| Formula | Symmetry | Case | Functional | Remark | Valence band maximum below the vacuum level [eV] | observed |
|---|---|---|---|---|---|---|
| HgZnSe$_2$ | P3m1 | (11$\bar{2}$0) surface, 6.2 Å thick layer | GGA-PBE | - | 5.68 | - |
| Rb$_2$SnO$_2$ | P2$_1$2$_1$2$_1$ | (100) surface, 11.8 Å thick layer | GGA-PBEsol | - | 3.03 | - |
| Sn$_3$S$_2$Se$_3$Te | - | 2D form | PBE+D3 | - | 5.42 | - |
| TiSSe | R3m | 2D form, 2-layer | PBE+D3(BJ) | doubtful | 6.22 | - |
| In$_5$GaTe$_6$ | - | 2D form | PBE0@PBE | - | 6.12 | - |
| 2H β-GaSe | - | 2D form, 2-layer | DFT-LDA | - | 5.70 | GaSe (P-6m2): ionisation energy 5.4 eV (ultraviolet photoemission in ultrahigh vacuum) |
| GeSi$_2$N$_4$ | P2$_1$/m | (010) surface, 5.9 Å thick layer | GGA-PBE | - | 6.19 | - |
| Cd2SSe | P3m1 | (11-20) surface, 6.3 Å film | GGA-PBEsol | - | 5.95 | - |
| PbSnO$_2$ | P4/nmm | 2D form, layer count 1 | PBE0@PBE | doubtful | 6.70 | - |
| PbSe | - | (110)-oriented film, roughly 13 angstroms thick | DFT-LDA | - | 4.96 | - |
| Sb$_3$GaSe$_4$Te$_2$ | Cm | 2D form, layer count 1 | rev-vdW-DF2 | doubtful | 5.06 | - |
| rock salt AgCl | Fm$\bar{3}$m | (001) surface, 11.2 Å thick layer | GGA-PBE | - | 5.62 | AgCl (Fm-3m): ionisation energy 7.55 eV (UPS) |
| In$_2$SeS | P6$_3$mc | 2D form, 2-layer | r²SCAN | doubtful | 6.28 | - |
| Rb$_4$HCl$_3$ | P4/mmm | (110) surface, 16.1 Å thick layer | DFT-LDA | - | 4.12 | - |
| HfZrO$_4$ | P2$_1$ | (100) surface, 10.2 Å thick layer | GGA-PBE | - | 7.24 | - |
| Al$_3$Ga$_5$Te$_2$Se$_2$S$_4$ | - | 2D form | GGA-PBEsol | doubtful | 5.58 | - |
| zinc-blende CuCl | F-43m | (110) surface, 11.2 Å film | r2SCAN+D3(BJ) | - | 5.56 | - |
| alpha-GeS | - | 2D form, 3-layer | DFT-LDA | - | 4.87 | GeS (orthorhombic layered, Pnma): ionisation energy 5.74 eV (XPS) |
| HfPtSSe$_3$ | Pm | 2D form, 2-layer | r²SCAN | doubtful | 5.48 | - |
| Ga$_2$AlBAs$_4$ | P3m1 | (11$\bar{2}$0) surface, 7.7 Å thick layer | GGA-PBEsol | - | 5.15 | - |
| InGaS$_2$ | R3m | 2D form, 2-layer | PBE+D2 | doubtful | 5.69 | - |
| GaAs | - | (110) surface, 10.1 Å thick layer | PBEsol+D3(BJ) | - | 4.90 | ionisation energy 5.47 eV (single crystal, (110) face, cleaved surface, photoelectric yield spectra) |
| GeSiO$_4$ | Cmmm | (010) surface, 6.1 Å thick layer | PBE+D3 | - | 7.92 | - |
| Bi4SeTe5 | P2/m | sheet, 1 layer | DFT-LDA | - | 5.57 | - |